formula  space group  measured  functional  calculated direct gap E_g,dir with spin-orbit coupling included [eV]
RaSnS3  Pnma  -  r2SCAN+rVV10  1.33
Bi4V2O11  P1  -  r2SCAN  2.98
ReO3-type CaHfF6  -  -  r2SCAN  8.24
TlGa3I8  C2/m  -  r2SCAN+rVV10  1.89
KHgNbBr6  P-31c  -  r2SCAN+rVV10  0.35
NaTl3Zn2F8  P-3m1  -  r2SCAN  4.14
SrMgBiF  P4/nmm  -  r2SCAN+rVV10  0.73
Bi3InSe6  Cmc2_1  -  r2SCAN+rVV10  0.92
Ca2NbWN5  Cmc21  -  r2SCAN  2.23
RaAg2SnSe4  I222  -  r2SCAN+rVV10  0.75
AgNpO4  P2_1/c  -  r2SCAN  0.42
RbCuHfSe3  P2_1/m  RbCuHfSe3 (Cmcm): band gap 1.2 eV (powder, diffuse reflectance)  r2SCAN+rVV10  0.56